First-principles data

Co<sub>9</sub>Ni (space group R-3m, no. 166) was studied in r2SCAN meta-GGA, where its volume equals 10.7 Å3/atom.
Measurements on MgInBr3 (Pnma) find a volume of 28.69 Å³/atom (diffraction). Within GGA-PBE, MgInBr<sub>3</sub> (space group Pnma, no. 62) is found to have a volume of 31.1 Å3/atom.
Re<sub>3</sub>S<sub>3</sub>I<sub>2</sub>Cl (space group P-1, no. 2) was studied in GGA-PBE, where its volume equals 33.2 Å3/atom.
Rb<sub>2</sub>HfS<sub>3</sub> (space group P6<sub>3</sub>/mcm, no. 193) was studied in r2SCAN+rVV10, where its volume equals 27.7 Å3/atom.
Experiment gives LiBF4 (P3121) a volume of 12.67 Å³/atom (200 K, diffraction). Within r2SCAN meta-GGA, LiBF<sub>4</sub> (space group I-4, no. 82) is found to have a volume of 14.7 Å3/atom.
Experiment gives NdCuGa3 (I4mm) a volume of 18.39 Å³/atom (293 K, diffraction). NdCuGa<sub>3</sub> (space group I4mm, no. 107) was studied in GGA-PBEsol, where its volume equals 18.0 Å3/atom.
Mg<sub>4</sub>ZnSnSb<sub>2</sub> (space group R3m, no. 160) was studied in vdW-DF-cx, where its volume equals 25.1 Å3/atom.
Within GGA-PBEsol, LaNi<sub>2</sub>H<sub>7</sub> (space group Amm2, no. 38) is found to have a volume of 7.5 Å3/atom.
Within r2SCAN+U, Li<sub>5</sub>Fe<sub>2</sub>Al<sub>3</sub>O<sub>10</sub> (space group C2/m, no. 12) is found to have a volume of 8.5 Å3/atom.
AgWF8 (space group #186) was studied in r2SCAN+U+rVV10, where its volume equals 13.7 Å3/atom.
Within r2SCAN+rVV10, CsSr<sub>2</sub>Cl<sub>5</sub> (space group I4/mcm, no. 140) is found to have a volume of 29.6 Å3/atom.
Li<sub>2</sub>ZnF<sub>4</sub> (space group Imma, no. 74) was studied in r2SCAN meta-GGA, where its volume equals 10.3 Å3/atom.
Y5Ni4 (space group Immm) was studied in r2SCAN meta-GGA, where its volume equals 21.6 Å3/atom.
Within BEEF-vdW, MnAsO2(OH) (space group Cc) is found to have a volume of 13.2 Å3/atom.
Measurements on CrS (P63/mmc) find a volume of 14.81 Å³/atom (diffraction). Within HSE06 hybrid DFT, monoclinic CrS is found to have a volume of 17.4 Å3/atom.
Within GGA-PBE, Na<sub>4</sub>AuB<sub>3</sub>O<sub>6</sub> (space group Im-3m, no. 229) is found to have a volume of 19.0 Å3/atom.
When LaAgTiO4 (P4/nmm) is measured, the volume is 13.31 Å³/atom (diffraction). LaAgTiO<sub>4</sub> (space group P4/nmm, no. 129) was studied in HSE06 hybrid DFT, where its volume equals 13.3 Å3/atom.
NbWO4 (space group P21) was studied in r2SCAN meta-GGA, where its volume equals 11.4 Å3/atom.
Within r2SCAN+D4, La<sub>2</sub>Bi<sub>4</sub>O<sub>6</sub>Te<sub>3</sub> (space group C2/m, no. 12) is found to have a volume of 20.8 Å3/atom.
Within r2SCAN meta-GGA, Lu<sub>12</sub>Ni<sub>4</sub>PdSn (space group Immm, no. 71) is found to have a volume of 22.7 Å3/atom.
CoVO<sub>4</sub> (space group I-4, no. 82) was studied in r2SCAN+U, where its volume equals 19.7 Å3/atom.
Experimentally, USbSe (P4/nmm) has a volume of 25.20 Å³/atom (diffraction). USbSe (space group P4/nmm, no. 129) was studied in r2SCAN meta-GGA, where its volume equals 26.4 Å3/atom.
Within r2SCAN meta-GGA, Ca<sub>6</sub>Au<sub>2</sub>N<sub>3</sub>Cl (space group P-3m1, no. 164) is found to have a volume of 19.8 Å3/atom.
Within r2SCAN meta-GGA, Mn<sub>2</sub>NiBe<sub>3</sub> (space group P6<sub>3</sub>/mmc, no. 194) is found to have a volume of 10.0 Å3/atom.